DFT results

LaYAl<sub>2</sub>O<sub>6</sub> [R32], under uniaxial strain of +0.5% in the [0001] direction by SevenNet-l3i5+D3(BJ) (machine-learned potential) → energy relative to the unstrained cell 0.268 meV/atom, uniaxial stress, positive in tension 1.607 GPa
AlB2-type VB<sub>2</sub> [P6/mmm] by TPSS → density of states within about 0.2 eV of the Fermi level 0.400 states/eV per atom, mean Fermi velocity 5.011 10⁵ m/s
Co<sub>2</sub>NiSi<sub>6</sub> [P-3m1] by SevenNet-0 (machine-learned potential) (remark: without LO-TO splitting) → highest zone-center phonon 383 cm-1
PbZrO<sub>3</sub> [P4mm], ε<sub>biax</sub> = -0.75% in the (100) plane by CHGNet 0.3.0 (machine-learned potential) → volume 15.2 Å³/atom [experiment: unstrained PbZrO3 (Pbam): volume 14.25 Å³/atom (300 K, diffraction)]
Al5PAs3Sb [Cm] by PET-MAD-S 1.6 (machine-learned potential) → elastic Debye temperature 376.5 K
ZrCo<sub>6</sub>Ge<sub>6</sub> [P6/mmm] by LDA → density of states within about 0.4 eV of the Fermi level 0.754 states/eV per atom
IrNiCu [Fmm2] by PET-OMat-S (machine-learned potential) (remark: without LO-TO splitting) → highest zone-center phonon 250 cm-1
TaMoN<sub>2</sub> [P-6], under uniaxial strain of +2% in the [11-20] direction by PBEsol → volume 11.0 Å³/atom
Al<sub>4</sub>P<sub>3</sub>As [I-42m] by PBEsol → volume 21.0 Å³/atom
fluorite-type CoSi<sub>2</sub> by PBE → formation energy -0.45 eV/atom [experiment: formation enthalpy -102.9 kJ/mol]
Si<sub>3</sub>C<sub>2</sub>Ge [I-4m2] by PET-OMAD-S (machine-learned potential) → volume 13.2 Å³/atom
YScAlN<sub>3</sub> [P3m1] by r2SCAN (remark: doubtful: it includes the strain energy of another functional's geometry) → formation energy -1.73 eV/atom
Sc2AlN3 [P-3m1] by PBE → elastic constant C33 465.3 GPa, elastic constant C44 133.6 GPa, Poisson's ratio (Hill average) 0.222, longitudinal speed of sound in a polycrystal 9.824 km/s, transverse speed of sound in a polycrystal 5.874 km/s, elastic Debye temperature 884.2 K
SnGeN<sub>2</sub> [R-3m] by PBE → lowest optical phonon at the zone centre (negative if imaginary) -160.3 cm⁻¹
NbVW<sub>2</sub> [P2/m], under uniaxial strain of -1.2% in the [010] direction by SCAN → density of states within about 0.2 eV of the Fermi level 0.759 states/eV per atom, mean Fermi velocity 5.103 10⁵ m/s
cubic WO<sub>3</sub>, ε<sub>biax</sub> = +3% in the (001) plane by LAK → volume 14.7 Å³/atom [experiment: unstrained WO3 (P21/c): volume 13.24 Å³/atom (diffraction)]